Computed values

cubic cesium hexafluorosilicate [#225] (start: r²SCAN) was studied in G0W0@r²SCAN, where its smallest vertical quasi-particle gap at the G₀W₀ level with an r²SCAN reference equals 11.97 eV and its offset of the smallest direct gap above the band gap in G0W0 starting from r2SCAN equals 0.00 eV. orthorhombic CsNbS3 [#36] was studied in G0W0@r²SCAN, where its smallest vertical quasi-particle gap at the G₀W₀ level with an r²SCAN reference equals 1.51 eV and its offset of the smallest direct gap above the band gap in G0W0 starting from r2SCAN equals 0.00 eV. RbLuMg3Se5 [P3m1] was studied in G0W0@r²SCAN, where its smallest vertical quasi-particle gap at the G₀W₀ level with an r²SCAN reference equals 4.00 eV and its offset of the smallest direct gap above the band gap in G0W0 starting from r2SCAN equals 0.00 eV. Within G0W0@r²SCAN, monoclinic sodium germanide [#15] (start: r²SCAN) is found to have a smallest vertical quasi-particle gap at the G₀W₀ level with an r²SCAN reference of 1.70 eV and an offset of the smallest direct gap above the band gap in G0W0 starting from r2SCAN of 0.19 eV. hexagonal CsTe2Y [#194] (start: r²SCAN) was studied in G0W0@r²SCAN, where its smallest vertical quasi-particle gap at the G₀W₀ level with an r²SCAN reference equals 3.39 eV and its offset of the smallest direct gap above the band gap in G0W0 starting from r2SCAN equals 0.75 eV. Within G0W0@r²SCAN, orthorhombic CsS4SiTb [#19] (remark: 4f levels left out) is found to have a smallest vertical quasi-particle gap at the G₀W₀ level with an r²SCAN reference of 4.73 eV and an offset of the smallest direct gap above the band gap in G0W0 starting from r2SCAN of 0.02 eV. yellow thallium iodide (start: r²SCAN) was studied in G0W0@r²SCAN, where its smallest vertical quasi-particle gap at the G₀W₀ level with an r²SCAN reference equals 3.25 eV and its offset of the smallest direct gap above the band gap in G0W0 starting from r2SCAN equals 0.00 eV. When TlI (Cmcm) is measured, the band gap is 2.87 eV (single crystal, 2 K, polarised reflectance). SrSiF6 [Cmc21] (start: r²SCAN) was studied in G0W0@r²SCAN, where its smallest vertical quasi-particle gap at the G₀W₀ level with an r²SCAN reference equals 12.81 eV and its offset of the smallest direct gap above the band gap in G0W0 starting from r2SCAN equals 0.00 eV. tetragonal potassium tellurate [#139] (start: r²SCAN) was studied in G0W0@r²SCAN, where its smallest vertical quasi-particle gap at the G₀W₀ level with an r²SCAN reference equals 4.60 eV and its offset of the smallest direct gap above the band gap in G0W0 starting from r2SCAN equals 0.72 eV. BeHCl [Cmc21] (start: r²SCAN) was studied in G0W0@r²SCAN, where its smallest vertical quasi-particle gap at the G₀W₀ level with an r²SCAN reference equals 8.94 eV and its offset of the smallest direct gap above the band gap in G0W0 starting from r2SCAN equals 0.21 eV. Within G0W0@r²SCAN, K2GeF6 [Fm-3m] (start: r²SCAN) is found to have a smallest vertical quasi-particle gap at the G₀W₀ level with an r²SCAN reference of 11.72 eV and an offset of the smallest direct gap above the band gap in G0W0 starting from r2SCAN of 0.00 eV. orthorhombic rubidium auride [#62] (start: r²SCAN) was studied in G0W0@r²SCAN, where its smallest vertical quasi-particle gap at the G₀W₀ level with an r²SCAN reference equals 1.32 eV and its offset of the smallest direct gap above the band gap in G0W0 starting from r2SCAN equals 0.01 eV.